First-principles data

## PbSrTi2O6 (space group P4/mmm), at 6 GPa
optB88-vdW results
CBM effective mass: 0.61 mₑ

## PdPtTa$_6$ (space group #200), +1.6% axial strain along [111] at fixed cross-section
r²SCAN results
DOS within ~0.2 eV of E$_F$: 1.010 states/eV per atom
energy relative to the unstrained structure: 4.472 meV atom⁻¹
tension-positive uniaxial stress: 5.128 GPa

## AsGa$_2$In$_4$P$_5$ (space group #156), uniaxial strain ε = +4.5% along [1$\bar{1}$00]
GW (G0W0 from HSE06) results
computed minimum vertical band gap: 0.846 eV

## Cd$_3$Ga$_4$PtSr$_2$ (space group #115)
r2SCAN+SOC results
volume per atom: 22.6 Å3/atom

## ordered ZnSnAs$_{0.5}$PSb$_{0.5}$ (space group #1)
PET-MAD-S 1.6 (machine-learned potential) results
remark: without LO-TO splitting
top zone-centre optical mode: 322 cm⁻¹

## CGe$_3$Si$_3$Ta (space group #156)
PET-OMAD-S (machine-learned potential) results
lowest zone-center optical phonon frequency (negative if imaginary): 51.10 cm⁻¹

## Mg$_4$O$_7$Zn$_3$ (space group #166), 2 GPa
r²SCAN results
hole effective mass m$_h$* harmonically averaged over directions: 1.248 mₑ

## CoNiRuSi$_6$ (space group #44)
MACE-MPA-0 (machine-learned potential) results
remark: without LO-TO splitting
top zone-centre optical mode: 372 cm⁻¹

## In$_7$Zn$_5$ (space group #25), with the lattice vectors of In$_7$Sn$_5$
r2SCAN+SOC results
remark: doubtful
DOS within ~0.4 eV of E$_F$: 0.427 states/eV per atom

## AuHf$_5$ (space group #12), with the lattice vectors of Nb$_5$Au
HSE06 results
DOS within ~0.2 eV of E$_F$: 0.930 states/eV per atom

## Al$_3$Cu$_2$Pt (space group #123)
SevenNet-l3i5 (machine-learned potential) results
lowest zone-center optical phonon frequency (negative if imaginary): 55.31 cm⁻¹

## B2 AlPd, (001) in-plane biaxial strain of +1.6%
MS-PBEl results
remark: doubtful: the k-mesh, or the interpolation on it, may be too coarse
energy relative to the unstrained structure: 2.000 meV atom⁻¹
mean in-plane stress σ$_∥$ (positive = tensile): 2.031 GPa

## CoHf$_3$Sb$_2$Zr$_3$ (space group #189)
GGA-PBEsol results
lowest zone-center optical phonon frequency (negative if imaginary): 88.93 cm⁻¹

## C$_{40}$H$_{42}$ (space group #2), 1 GPa
rVV10 results
remark: doubtful
hole effective mass m$_h$* harmonically averaged over directions: 2.851 mₑ

## CClN (space group #44)
HSE06+D3 results
computed minimum vertical band gap: 7.293 eV
hole effective mass m$_h$* harmonically averaged over directions: 1.659 mₑ

## Co$_2$IrMo$_2$Pt$_3$ (space group #25)
PET-OMat-S (machine-learned potential) results
lowest zone-center optical phonon frequency (negative if imaginary): 57.85 cm⁻¹

## FeSi-type CoSi
mBJ results
computed energy gap: 0.00 eV

## InO$_4$V (space group #88)
SCAN+rVV10 results
hole effective mass m$_h$* harmonically averaged over directions: 1.877 mₑ

## monoclinic InLaNa₂Se₄ (space group P2/m), lattice parameters set to Na₂LaBiSe₄ values
GGA-PBEsol results
G$_{VRH}$: 18.11 GPa
E$_{VRH}$: 45.38 GPa
VRH Poisson's ratio: 0.253
polycrystalline P-wave velocity: 3.405 km/s
v$_t$ (polycrystal): 1.958 km/s

## AgAu$_4$PdSn$_2$ (space group #25)
SG4 results
volume per atom: 17.9 Å3/atom

## CaNb$_2$Se$_6$ (space group #12)
GGA-PBEsol results
remark: without LO-TO splitting
top zone-centre optical mode: 295 cm⁻¹

## B$_2$BiO$_7$SbSr (space group #146)
SCAN results
computed energy gap: 2.91 eV

## RhSn2 (space group Cmce)
MACE-MPA-0 (machine-learned potential) results
volume per atom: 20.7 Å3/atom
expt.: RhSn2 (I4/mcm): volume = 19.25 Å³/atom (diffraction)

## ordered Ca$_{0.5}$Ba$_{0.5}$InCl$_3$ (space group #146)
GGA-PBEsol results
hole effective mass m$_h$* harmonically averaged over directions: 3.290 mₑ

## willemite-II N$_4$Si$_3$ (space group #220), (001) in-plane biaxial strain of +1%
GFN1-xTB (tight binding) results
volume per atom: 10.5 Å3/atom
expt.: unstrained N4Si3 (P63/m): volume = 10.40 Å³/atom (295 K, diffraction)

## Cu$_3$Ti (space group #221), with the lattice vectors of TiPd$_3$
HISS results
computed energy gap: 0.00 eV

## C2N2Te3 (space group Pnma)
LDA results
CBM effective mass: 0.58 mₑ

## InLaZn$_2$ (space group #225)
GGA-PBEsol results
volume per atom: 21.2 Å3/atom

## Cd$_2$PbSe$_4$Zn (space group #1), Cm chemical order, 54% hetero-pairs
HSE06 results
volume per atom: 28.2 Å3/atom

## Br$_6$CdSi (space group #148)
HSE06 results
remark: doubtful: it includes the strain energy of another functional's geometry
formation energy from the elements: -0.72 eV atom⁻¹

## PSb$_2$Y$_3$ (space group #164), (0001) in-plane biaxial strain of -0.75%
LAK results
DOS within ~0.2 eV of E$_F$: 0.133 states/eV per atom

## SrZrO3 (space group Pnma), +2% biaxial strain in the (100) plane
HSE06 results
computed minimum vertical band gap: 5.165 eV
energy relative to the unstrained structure: 10.09 meV atom⁻¹
mean in-plane stress σ$_∥$ (positive = tensile): 5.677 GPa